First-principles data

We ran r2SCAN+U on HgIn2UI6 (P1) and found that its largest sphere-integrated spin magnetic moment is 2.07 Bohr magnetons.
We ran r2SCAN on LaScGa (Pnma) and found that its largest sphere-integrated spin magnetic moment is 0.10 Bohr magnetons.
We ran r2SCAN+U on TlNiPdF5 (Imma) and found that its largest sphere-integrated spin magnetic moment is 1.74 Bohr magnetons, its mean spin-splitting energy over the uppermost 1 eV of the occupied bands is 0.003 eV, its mean spin splitting ⟨ΔEs⟩ of the empty bands (lowest 1 eV) is 0.025 eV and its E(best non-AM order) − E(best AM order) is 0.8 meV per magnetic atom.
When Cu5V2O10 (P21/c) is calculated with r2SCAN+U, the largest sphere-integrated spin magnetic moment is 0.70 Bohr magnetons and the E(best non-AM order) − E(best AM order) is -1.3 meV per magnetic atom.
When Ag2NiCr2Se6 (C2/m) is calculated with r2SCAN, the largest sphere-integrated spin magnetic moment is 2.91 Bohr magnetons.
We ran r2SCAN+U+rVV10 on MoF4 (molybdenum(IV) fluoride) (P1) and found that its largest sphere-integrated spin magnetic moment is 1.00 Bohr magnetons.
When Ti2FeIr2AuAl2 (P-4m2) is calculated with r2SCAN, the largest sphere-integrated spin magnetic moment is 2.06 Bohr magnetons.
We ran r2SCAN on HfFe6Ge6 (P6/mmm) and found that its largest sphere-integrated spin magnetic moment is 2.52 Bohr magnetons and its E(best non-AM order) − E(best AM order) is -291 meV per magnetic atom. Experiment gives HfFe6Ge6 (P6/mmm) an ordered moment of 1.9 μB (for Fe, powder neutron diffraction at low temperature).
We ran r2SCAN on Ag3CmS3 (R-3) and found that its largest sphere-integrated spin magnetic moment is 6.67 Bohr magnetons.
We ran r2SCAN on V11Cr (Cmmm) and found that its largest sphere-integrated spin magnetic moment is 1.69 Bohr magnetons.
When 9R polytype of barium iridium trioxide (R-3m) is calculated with r2SCAN, the largest sphere-integrated spin magnetic moment is 0.26 Bohr magnetons.
When C12H12MnN10O2 (P21/c) is calculated with r2SCAN+rVV10, the largest sphere-integrated spin magnetic moment is 4.23 Bohr magnetons, the mean spin-splitting energy over the uppermost 1 eV of the occupied bands is 0.000 eV, the mean spin splitting ⟨ΔEs⟩ of the empty bands (lowest 1 eV) is 0.013 eV and the E(best non-AM order) − E(best AM order) is 0.0 meV per magnetic atom.